Within SevenNet-0 (machine-learned potential), V_Cu[0] in delafossite ScCuO₂ (R-3m) (28-atom cell, from the pure elements) is found to have a formation energy of 0.56 eV.
A thin (001)-oriented layer of YSb (about 9 Å thick) was studied in PBEsol, where its work function Φ equals 3.99 eV.
CaCu5-type Ni₅La (P6/mmm) was studied in PBEsol, where its D(E) averaged from about 0.4 eV below to about 0.4 eV above EF equals 1.153 states/eV per atom, its spin polarization P close to the Fermi level equals -30.00 % and its largest local spin magnetic moment μ_spin equals 0.334 Bohr magnetons.
Within LDA, a 2D sheet of ordered GaSe₀.₅S₀.₅ (P3m1) (3 layers) (remark: doubtful) is found to have an ionization potential of 6.16 eV.
Within PBE, V_Hf[0] in rock-salt HfN (Fm-3m) (32-atom cell, N-rich) is found to have a formation energy of -1.67 eV.
Ga_Al[0] (site 1 of 2) in Al₂GaBN₄ (Fmm2) (32-atom cell, from the pure elements) was studied in PBEsol (remark: doubtful: it includes the strain energy of another functional's geometry), where its formation energy equals 1.80 eV.
Experimentally, bulk AlLaO3 (R-3c) has a band gap of 5.6 eV (single crystal, optical measurement). the (11-20) rhombohedral AlLaO₃ surface (5.4 Å film) was studied in PBE0, where its theoretical min. direct gap equals 5.965 eV.
Within LDA, Al_Co (4-fold site) in Co₃S₄ (Fd-3m) (8.33% Al) is found to have a D(E) averaged from about 0.4 eV below to about 0.4 eV above EF of 0.584 states/eV per atom.